First-principles data

RPBE predicts that Cu<sub>2</sub>Te in Imm2, #44 has a relative total energy (Fm-3m phase taken as zero) of -12.02 meV per atom.
r²SCAN predicts that Pb<sub>3</sub>SO<sub>6</sub> in Cmcm, #63 (remark: doubtful) has a hole eff. mass (directional harmonic avg.) of 4.228 m₀.
r²SCAN predicts that CdMnS<sub>2</sub> in Cm, #8 has an average distance from the S site to its 4 nearest neighbors of 2.483 Å.
PBE+D3(BJ) predicts that MgAl2SnO6 in P-3m1 (-1% biaxial strain in the (0001) plane) has an energy difference ΔE with respect to the unstrained lattice of 2.463 meV per atom and a mean in-plane stress σ<sub>∥</sub> (positive = tensile) of -3.419 GPa.
GGA-PBE predicts that Zr2PtNiSn2 in R3m has a lattice constant a of 4.447 Å, a c-axis lattice parameter of 21.78 Å, a mass density of 8.995 g/cm3, an avg. NN distance r<sub>NN</sub> of 2.682 Å, a minimum distance from Ni to its nearest neighbors of 2.645 Å and a longest Ni–neighbour distance in the first coordination sphere of 2.709 Å.
r²SCAN predicts that orthorhombic La<sub>2</sub>Ti<sub>2</sub>O<sub>7</sub> in Cmc2<sub>1</sub>, #36 ([010], [100] shear strain component = +3.6%) has an average electron effective mass of 1.60 m₀.
MS2 predicts that a sheet of GeO has an EA of 3.46 eV.
GGA-PBEsol gives MoCrGe2S2 in P2/m (remark: not the ground state) a volume per atom of 17.1 Å³ per atom.
r²SCAN gives Ba<sub>2</sub>ZrFeO<sub>6</sub> in Fm-3m, #225 (at 6 GPa) (remark: doubtful: the run may have ended in a false, metastable or unconverged electronic or spin state) a net magnetic moment μ of 0.20 μ_B/atom.
GGA-PBEsol predicts that FeRu in R-3m, #166 (remark: not the ground state) has a lattice constant a of 2.598 Å, a c-axis lattice parameter of 12.48 Å, a mass density of 10.71 g/cm3 and an avg. NN distance r<sub>NN</sub> of 2.565 Å.
MACE-MPA-0+D3(BJ) (machine-learned potential) gives In<sub>3</sub>GaP<sub>4</sub> in P-4m2, #115 (-0.8% isotropic strain within the (001) plane) an energy difference ΔE with respect to the unstrained lattice of 0.914 meV per atom and a mean in-plane stress σ<sub>∥</sub> (positive = tensile) of -0.762 GPa.
PET-OMat-S (machine-learned potential) predicts that HfZrIn<sub>6</sub> in I4mm, #107 (remark: without LO-TO splitting) has an ω<sub>max</sub>(Γ) of 163 cm⁻¹.
GGA-PBE predicts that MoB4 in Immm has a volume per atom of 8.6 Å³ per atom.
GGA-PBE predicts that a two-dimensional structure of HfVTe<sub>4</sub> has a net magnetic moment μ of 0.00 μ_B/atom.
r²SCAN gives a two-dimensional structure of MoSe<sub>2</sub> an average electron effective mass of 0.49 m₀.
TPSS predicts that Sc<sub>2</sub>YAlO<sub>6</sub> in P-6m2, #187 (remark: doubtful: it includes the strain energy of another functional's geometry) has a ΔE<sub>f</sub> of -3.28 eV/atom.
PET-OMat-S (machine-learned potential) gives PtCu4Al5 in C2/m a bulk elastic modulus of 119 GPa.
GGA-PBE predicts that MgCuPBr in Pmm2, #25 has a ΔE<sub>f</sub> of -0.44 eV/atom.
GGA-PBE predicts that RuPd in R-3m, #166 has a ΔE<sub>f</sub> of 0.22 eV/atom.
PET-OMat-S (machine-learned potential) gives In<sub>2</sub>Al<sub>5</sub>P<sub>2</sub>Sb<sub>5</sub> in Cm, #8 (remark: without LO-TO splitting) an ω<sub>max</sub>(Γ) of 381 cm⁻¹.
GW (G0W0 from PBE) gives KAlTe2 in I4/mcm a theoretical smallest direct gap of 2.847 eV.
HSE predicts that ZrCl4 in C2/c (on the lattice of TiCl4) has a theoretical band-gap energy of 4.61 eV.
Measurements on InN (P63mc) find a volume of 15.39 Å³/atom (diffraction). r²SCAN gives rock-salt InN in Fm-3m a volume per atom of 12.6 Å³ per atom.
SCAN gives Ti2CSi in Pmmn (at 12 GPa) a theoretical band-gap energy of 0.00 eV.